{"compound": "In2BiAs(1 0 1) slab", "space_group": "I-42d", "system": "terminated by half a layer of Bi over In", "method": "r2SCAN+rVV10", "mean surface excess energy per unit area [J m-2]": 0.64, "average of the principal surface stresses (mean of both faces, tension positive) [N/m]": 1.0}
{"compound": "Mg2HgSe3", "space_group": "Cc", "system": "lithium substituting for mercury, in the growth environment that most promotes this defect", "method": "r2SCAN+rVV10 with HSE06 band edges", "remark": "further charges may be stable", "defect formation energy of the +1 charge state for E_F at the valence band edge [eV]": 1.38, "defect formation energy of the 0 charge state for E_F at the valence band edge [eV]": 0.94, "defect formation energy of the -1 charge state for E_F at the valence band edge [eV]": 1.46}
{"compound": "BN", "space_group": "F-43m", "system": "Be on B's site next to a vacancy of B", "method": "HSE06 hybrid DFT", "remark": "Be_B–v_B can rearrange into a lower defect", "μ_spin(q = -1) [Bohr magnetons]": 3, "μ_spin(q = -2) [Bohr magnetons]": 2}
{"compound": "4H-SiC", "space_group": "P63mc", "system": "Cr on C's site, site 2a at 0 0 0.19, in the growth that favours it most", "method": "r2SCAN with HSE06 band edges", "remark": "further charges may be stable", "defect formation energy of the +3 charge state for E_F at the valence band edge [eV]": 3.64, "defect formation energy of the +2 charge state for E_F at the valence band edge [eV]": 3.93, "defect formation energy of the +1 charge state for E_F at the valence band edge [eV]": 4.66, "defect formation energy of the 0 charge state for E_F at the valence band edge [eV]": 6.80, "defect formation energy of the -1 charge state for E_F at the valence band edge [eV]": 9.70, "defect formation energy of the -2 charge state for E_F at the valence band edge [eV]": 13.15}
{"compound": "AlN", "space_group": "P42/mnm", "system": "nitrogen interstitial", "method": "r2SCAN with HSE06 band edges", "transition level ε(-3/-1) measured from the VBM [eV]": 4.76, "transition level ε(-3/-1) measured down from the CBM [eV]": 0.44}
{"compound": "CuAlGeS4(0 0 1) slab", "space_group": "I-4", "system": "terminated by Ge over 2 S, from the bulk band edges", "method": "r2SCAN meta-GGA", "EA [eV]": 3.32}
{"compound": "Ba2MnUO6(1 0 0) slab", "space_group": "Fm-3m", "system": "terminated by half a layer of Ba2O2 over MnUO4", "method": "r2SCAN+U", "O surface-atom displacement along the outward normal, referenced to the slab center [Å]": -0.06, "Ba surface-atom displacement along the outward normal, referenced to the slab center [Å]": -0.38}
{"compound": "bixbyite Dy2O3", "system": "chlorine substituting for oxygen", "method": "r2SCAN with HSE06 band edges", "remark": "further charges may be stable", "N_unpaired (q = +1)": 0.00, "N_unpaired (q = 0)": 1}
{"compound": "SrCuAs", "space_group": "P63/mmc", "system": "strontium interstitial, in the growth environment that most promotes this defect", "method": "r2SCAN with HSE06 band edges", "remark": "further charges may be stable", "defect formation energy E^f for a mid-gap Fermi level [eV]": 5.65}
{"compound": "PtO2N2", "space_group": "R-3m", "system": "sulfur substituting for oxygen, assuming phase equilibrium with the bulk decomposition products", "method": "r2SCAN+rVV10 with HSE06 band edges", "defect formation energy of the 0 charge state for E_F at the valence band edge [eV]": 1.80}
{"compound": "Y2Mo4O15", "space_group": "P21/c", "system": "molybdenum on the yttrium site", "method": "r2SCAN with HSE06 band edges", "remark": "further charges may be stable", "transition level ε(+2/+3) measured from the VBM [eV]": 1.70, "transition level ε(+2/+3) measured down from the CBM [eV]": 3.10, "transition level ε(+1/+2) measured from the VBM [eV]": 2.31, "transition level ε(+1/+2) measured down from the CBM [eV]": 2.49, "transition level ε(0/+1) measured from the VBM [eV]": 3.49, "transition level ε(0/+1) measured down from the CBM [eV]": 1.31}
{"compound": "rock-salt CaTe", "space_group": "Fm-3m", "system": "(110) surface, ending in CaTe over CaTe, from the bulk band edges", "method": "HSE06 hybrid DFT", "EA [eV]": 2.72, "measured": "CaTe (Fm-3m): electron affinity 3.53 eV (temperature dependence of conductivity and thermionic emission)"}